Simulation summary

With rVV10, we obtain for hexagonal Ga1 In1 S1 Se1 (space group P6$_{3}$mc) a C$_{33}$ of 40.80 GPa, a C$_{44}$ of 7.68 GPa and a Poisson's ratio (Hill) of 0.289. With HISS+SOC, we obtain for tetragonal In1 Pt1 Ru2 (space group I4/mmm) a D(E) averaged from about 0.2 eV below to about 0.2 eV above E$_{F}$ of 0.524 states/eV per atom and an average band velocity magnitude at E$_{F}$ of 4.463 10⁵ m/s. With GGA-PBEsol, we obtain for GaAlAsSb (space group R3m) (-1% biaxial strain in the (0001) plane) a calculated energy gap of 0.0 eV. Calculations on trigonal Cd1 Hg5 S4 Te2 (space group P3m1) (+1% [11$\bar{2}$0] uniaxial strain) with Stillinger-Weber (force field) yield a lowest ω$_{opt}$(Γ) (< 0 if imaginary) of 23.35 1/cm. With HSE06 hybrid DFT, we obtain for orthorhombic Ni1 V2 (space group Fmmm) a formation energy per atom of -0.1 eV/atom. Calculations on orthorhombic Cu1 Ir1 Nb1 Pt1 (space group Pmmm) with vdW-DF3-opt2 yield an atomic volume of 15 Å^3/atom. With r2SCAN meta-GGA, we obtain for BaMg2AgZn (space group I4mm) a unit-cell parameter a of 4.596 Å, a unit-cell parameter c of 12.45 Å, a theoretical density of 4.537 g/cm³ and a mean nearest-neighbour (NN) spacing of 2.972 Å. Calculations on trigonal Ga3 P2 Sb1 (space group P3m1) with HSE06 hybrid DFT yield a calculated energy gap of 0.5 eV. Experiment gives Ga3 P2 Sb1 (alloy, F-43m) a band gap of 1.7 eV (film, spectroscopic ellipsometry). Calculations on monoclinic Al2 N4 Sn1 Zn1 (space group Pm) (with the lattice vectors of Sc$_{2}$ZnSnN$_{4}$) with HSE06 hybrid DFT yield a calculated direct gap E$_{g}$,dir of 1.705 eV. With GGA-PBEsol, we obtain for Ta$_{2}$AlC MAX phase ((11$\bar{2}$0) in-plane biaxial strain of -3%, no out-of-plane cell relaxation) a lowest ω$_{opt}$(Γ) (< 0 if imaginary) of 72.24 1/cm. With PET-OMAD-S+D3(BJ) (machine-learned potential), we obtain for triclinic Al4 S3 Se3 (space group P1) a bulk modulus B of 41 GPa. Calculations on rhombohedral Br6 Ga1 Lu1 Rb2 (space group R$\bar{3}$) with optB88-vdW yield an atomic volume of 36 Å^3/atom. With GGA-PBEsol, we obtain for rhombohedral Fe1 Zn3 Zr2 (space group R$\bar{3}$m) an aggregate shear-wave velocity V$_{S}$ of 2.944 km s⁻¹ and a Debye temperature (elastic) of 391.7 K. Calculations on monoclinic Ca5 F4 N4 Sr3 (space group Cm) with GGA-PBEsol yield an ε$_{∞}$ (isotropic average) of 4.543 and a direction-averaged n(0) of 2.131. Calculations on Al2SeS (space group R3m) (on the lattice of Ga2SeS) with DFT-LDA yield a calculated energy gap of 0.8 eV. Calculations on monoclinic Hf1 Se1 Te1 (space group C2/m) with r2SCAN+D3(BJ) (remark: without LO-TO splitting) yield a maximum zone-center phonon frequency (no LO-TO splitting) of 206 1/cm.